Computed values

Q: What does HSE06 give for the (11-20) surface of InAlAsSb (P3m1) (8.6 Å film)?
A: The calculated minimum direct band gap is 1.864 eV.

Q: What does r²SCAN give for monoclinic Co1 Cu4 Ni1 (010) (Cm, #8) (3.7 Å thick film)?
A: The surface energy σ is 1.9 J/m2.

Task: estimate the PBEsol result for a P_Ga⁰ center (site 2 of 4) in orthorhombic Al4 As3 Ga4 P5 (Pmm2, #25) (32-atom supercell) (remark: doubtful).
Answer: net spin magnetic moment per cell 0.210 Bohr magnetons and maximum atom-resolved spin moment 0.026 Bohr magnetons

Q: What does PBEsol give for hexagonal Rh1 Sn1 (10-10) (P6_3/mmc, #194) (10.1 Å thick film)?
A: The work function is 4.3 eV.

Task: estimate the PBEsol result for monoclinic In2 Sc3 Te6 (C2/m, #12).
Answer: density of electronic states g(E) within roughly 0.4 eV on either side of the Fermi level 0.287 states/eV per atom

Task: estimate the r2SCAN+D3(BJ)-ATM result for the (11-20) surface of Ti2Ta2Ru3Cu (R3m) (10.9 Å film).
Answer: work function 4.5 eV

Task: estimate the HSE12s result for a W_Nb center (site 1 of 5) in tetragonal Nb14 Sn1 Zn1 (P4/mmm, #123) (site fraction 1/28).
Answer: density of electronic states g(E) within roughly 0.4 eV on either side of the Fermi level 0.857 states/eV per atom

Q: What does r2SCAN+SOC give for LaScZn4 (F-43m)?
A: The density of electronic states g(E) within roughly 0.4 eV on either side of the Fermi level is 0.610 states/eV per atom.

Task: estimate the TASK result for tetragonal Al2 Ca1 Rh2 (100) (P4/nmm, #129) (8.5 Å thick film) (remark: doubtful).
Answer: density of electronic states g(E) within roughly 0.2 eV on either side of the Fermi level 0.376 states/eV per atom

Task: estimate the BEEF-vdW result for a V_Rh⁰ center (11-fold site) in rhombohedral Al1 Ga2 Rh4 Y1 (R-3m, #166) (32-atom supercell, elemental reference states) (remark: doubtful: it includes the strain energy of another functional's geometry).
Answer: defect formation enthalpy ΔH_f 1.0 eV

Task: estimate the PBEsol+U result for Ba3NiO4 (R-3c).
Answer: maximum atom-resolved spin moment 1.537 Bohr magnetons

In experiments on B1 Co2 (I4/mcm), the ordered moment is 0.81 μB (single crystal, for Co, magnetometry).
Task: estimate the PBEsol result for tetragonal B1 Co2 (I4/mcm, #140).
Answer: density of electronic states g(E) within roughly 0.4 eV on either side of the Fermi level 1.055 states/eV per atom, spin polarization near E_F -47.81 % and maximum atom-resolved spin moment 0.970 Bohr magnetons

Task: estimate the BEEF-vdW result for Pt substituting for Ir in YTiNbIr2 (I-4m2) (1 in 10).
Answer: density of electronic states g(E) within roughly 0.4 eV on either side of the Fermi level 0.699 states/eV per atom

Task: estimate the LDA result for hexagonal Al5 Ni1 Sc3 (10-10) (P-62m, #189) (5.8 Å thick film) (remark: doubtful: it includes the strain energy of another functional's geometry).
Answer: surface energy σ 1.8 J/m2

Q: What does r²SCAN give for the (11-20) surface of Ca2LaN2 (R-3m) (5.5 Å film)?
A: The work function is 2.3 eV.

Q: What does r²SCAN give for hexagonal C2 Ga1 Mn4 Zn1 (11-20) (P-6m2, #187) (7.1 Å thick film)?
A: The magnetization M is 1.4 Bohr magnetons per atom.

Task: estimate the r²SCAN result for a Pt_S⁰ center (site 5 of 5) in monoclinic Pt2 S7 Sn2 Te1 (Cm, #8) (24-atom supercell, elemental reference states).
Answer: defect formation enthalpy ΔH_f 1.8 eV

Task: estimate the MS0 result for BaPd4SnP2 (P4/mmm).
Answer: density of electronic states g(E) within roughly 0.4 eV on either side of the Fermi level 0.545 states/eV per atom

Q: What does PBEsol give for cubic Cu1 La1 Ru1 Y1 (110) (F-43m, #216) (9.8 Å thick film)?
A: The work function is 3.0 eV.

Task: estimate the r2SCAN+SOC result for tetragonal Ba2 Cu4 Sb3 Sn1 (P-4m2, #115).
Answer: density of electronic states g(E) within roughly 0.4 eV on either side of the Fermi level 0.322 states/eV per atom

Task: estimate the PBEsol result for a Ca_Ta center (3-fold site) in hexagonal N1 Ta1 (P-62m, #189) (site fraction 1/18).
Answer: substitutional energy 1.9 eV

Task: estimate the PET-OMat-S (machine-learned potential) result for Bi substituting for Pt in Pt2Al3 (P-3m1) (1 in 12).
Answer: substitutional energy 4.9 eV

Q: What does MACE-MPA-0 (machine-learned potential) give for Cd4HgO5 (C2/m)?
A: The shear modulus (VRH average) is 27.33 GPa, the VRH-averaged elastic modulus E is 76.23 GPa, the Hill-averaged Poisson ratio is 0.395, the polycrystalline longitudinal sound velocity is 4.248 km/s, the speed of sound (shear waves, polycrystal) is 1.772 km/s and the elastic Debye temperature θ_D is 248.0 K.

Task: estimate the PET-OMat-S+D3(BJ) (machine-learned potential) result for a Sb_Mg center (next to 3 Se and 1 Te) in monoclinic Cd4 Mg2 Se3 Te3 (Cm, #8) (site fraction 1/6).
Answer: substitutional energy 3.1 eV